Computed values

- CsCl-type PdAl: SG4 V/N 14.1 A^3/atom
- Tl2Al2P2SbAs [Pmm2], 1 + 1 superlattice: r2SCAN V/N 26.7 A^3/atom
- Mn2PtNi3 [P4/mmm, #123]: PBEsol volumetric mass density 11.15 g/cm3, average nearest-neighbor distance ⟨dNN⟩ 2.452 Å, lattice parameter a 2.939 Å, c-axis length 8.295 Å, average bond length from Mn to its 12 closest atoms 2.586 Å
- ZnSnO3, sheet, two layers, turned 180°, O over a deeper O: rev-vdW-DF2 (remark: doubtful) work function Φ 5.71 eV
- GeSb2Se4, two-dimensional crystal: rev-vdW-DF2 (remark: doubtful) electron affinity (EA) 5.75 eV
- Ca2ZrSiO6 [P4/mmm, #123], 1:1 superlattice: PBEsol Hill shear modulus 101.5 GPa, VRH Young's modulus 256.0 GPa, ν (Hill average) 0.261, longitudinal sound velocity vl (polycrystalline) 8.630 km/s, aggregate shear-wave velocity VS 4.908 km/s, θD from elastic constants 716.7 K
- YPtGe2 [Cmcm, #63]: r2SCAN V/N 19.6 A^3/atom
- BSe, sheet, two layers, turned 180°, Se over a hollow: HSE06+D3 ionization potential (IP) 6.03 eV
- ordered Mg0.5Zn0.5S0.5Se0.25Te0.25 [Pmm2, #25], 1:1 superlattice: PBEsol ΔEf -0.90 eV atom⁻¹
- PrTiGe [P4/nmm, #129]: PET-OMat-S (machine-learned potential) V/N 23.0 A^3/atom [lab value: volume 22.24 Å³/atom (diffraction)]
- isoferroplatinum (FePt3): PBEsol (remark: not the ground state) average DOS within approximately ±0.4 eV of the Fermi level 1.116 states/eV per atom, spin polarization near EF -39.78 %, largest atomic spin magnetic moment 3.197 μ_B, magnetocrystalline anisotropy energy (positive for an easy axis) 0.000 meV/atom, K_MCA (> 0 for an easy axis) 0.000 MJ/m³, element-resolved orbital moment for the most magnetic element 0.078 μ_B [lab value: ordered moment 3.3 μB (Cu3Au type, for Fe, 0 K, saturation moment); FePt3 (chemically disordered, Fm-3m): magnetic anisotropy constant 0.006 MJ/m³ (film, uniaxial Ku, disordered by ion irradiation)]
- Cu2AgIn [Pmmn, #59]: PET-OMAD-S (machine-learned potential) ΔEf 0.01 eV atom⁻¹
- Ti4CrWGa4 [P4/m]: r2SCAN average DOS within approximately ±0.4 eV of the Fermi level 0.571 states/eV per atom, spin polarization near EF -16.48 %, largest atomic spin magnetic moment 3.511 μ_B
- GdRh3C [Pm-3m]: MS-B86bl average DOS within approximately ±0.4 eV of the Fermi level 0.291 states/eV per atom, spin polarization near EF 1.20 %, largest atomic spin magnetic moment 6.859 μ_B
- YScTa2Ir4Sb4 [P2_1, #4], 2:2 superlattice: HLE17 electron effective mass m* 0.69 m0
- LaCN2Cl [P2_1/m, #11]: PBEsol electron effective mass m* 2.02 m0